SrAgP [P63/mmc]
functional: HSEsol
computed bandgap: 0.9 eV

orthorhombic Na2SiN2 [No. 72]
functional: an optimally tuned hybrid
computed bandgap: 4.7 eV

hexagonal LaRu3Si2 [No. 191]
functional: DFT-PBEsol
computed bandgap: 0.0 eV
lab value: LaRu3Si2 (phase not stated): band gap = 0 eV (a metal, no gap)

Ba3Ho4O9 [P-6]
functional: DFT-HSE06
remark: 4f levels left out
computed bandgap: 4.6 eV

triclinic Cu3GeO5 [No. 2]
functional: DFT-r2SCAN
computed bandgap: 0.0 eV

rhombohedral Ag3VO4 [No. 160]
functional: DFT-HSE06
computed bandgap: 2.0 eV

Ba2BiF [Cmcm]
functional: r2SCAN+rVV10
computed bandgap: 0.8 eV

cubic Mg3BeS4 [No. 215]
functional: DFT-HSE06
computed bandgap: 4.6 eV

orthorhombic Sr2SiS4 [No. 40], start: r²SCAN
functional: GW (G0W0 from r2SCAN)
computed bandgap: 5.2 eV
lab value: Sr2SiS4 (P21/m): optical gap = 4.35 eV (roughly, the onset of absorption, at an unstated temperature, by diffuse reflectance, on a powder)

orthorhombic MgMoO4 [No. 44]
functional: DFT-PBE
computed bandgap: 4.4 eV
lab value: MgMoO4 (C2/m): optical gap = 4.97 eV (the energy at which the edge's Urbach tails converge, from 100 to 500 K, by optical absorption, on a single crystal)

CsGaSe2-mC16
functional: DFT-HSE06
computed bandgap: 3.5 eV

triclinic Mn7ThO12 [No. 1]
functional: DFT-r2SCAN
computed bandgap: 0.5 eV